At the r2SCAN level, Zr5S2 in C2/c shows a volume per atom of 19.7 Å³/atom. According to r2SCAN+rVV10, Sn5O6 in No. 14 has a volume per atom of 17.2 Å³/atom. At the r2SCAN level, NpNiIr in Imma shows a volume per atom of 16.6 Å³/atom. At the OFR2 level, GaNi3 in No. 221 shows a volume per atom of 11.0 Å³/atom. According to HSE06, Cd7Cu16GeSi8S32 in No. 8 has a volume per atom of 19.5 Å³/atom. At the r2SCAN+rVV10 level, WTe3O12 in No. 2 shows a volume per atom of 11.6 Å³/atom. According to r2SCAN, CuPt2Zr in No. 59 has a volume per atom of 15.7 Å³/atom. According to r2SCAN, Mg3Ca4 in No. 139 has a volume per atom of 33.0 Å³/atom. At the HSE06 level, orthorhombic SnCd2O4 shows a volume per atom of 12.7 Å³/atom. In the lab, SnCd2O4 (Pbam) shows a volume of 12.51 Å³/atom (diffraction). According to r2SCAN+rVV10, La3CuSiS7 in P63 has a volume per atom of 22.3 Å³/atom. According to r2SCAN+rVV10, spinel Ga2MgO4 has a volume per atom of 10.3 Å³/atom. According to r2SCAN+U, Ni8InSn8O48B15 in No. 146 has a volume per atom of 9.7 Å³/atom. At the r2SCAN level, Al8MgLi3 in No. 156 shows a volume per atom of 18.2 Å³/atom. According to r2SCAN, Ta2Ba3O7 in No. 139 has a volume per atom of 15.0 Å³/atom. According to HSE06, GaDy3O6 in No. 36 has a volume per atom of 13.2 Å³/atom. Measurements on it find a volume of 13.43 Å³/atom (diffraction). According to r2SCAN+rVV10, LaSiTe3 in No. 14 has a volume per atom of 32.2 Å³/atom. According to r2SCAN, Ti2Hf2N3 in No. 12 has a volume per atom of 12.0 Å³/atom. At the r2SCAN level, ZnSrB2O5 in No. 5 shows a volume per atom of 11.8 Å³/atom. At the r2SCAN+rVV10 level, Tl2Te3 in No. 9 shows a volume per atom of 34.9 Å³/atom. As measured, Tl2Te3 (Cc) has a volume of 32.91 Å³/atom (diffraction). According to r2SCAN, Al13Cr4Si4 in No. 216 has a volume per atom of 15.2 Å³/atom. At the HSE06 level, ordered Mg0.25Hg0.75S in No. 121 shows a volume per atom of 25.1 Å³/atom. At the revTPSS level, Ta3AlC in Cmcm shows a volume per atom of 14.6 Å³/atom. According to r2SCAN, MgSc2C in No. 166 has a volume per atom of 19.3 Å³/atom. At the r2SCAN level, Zr6RuSb2 in P-62m shows a volume per atom of 21.8 Å³/atom.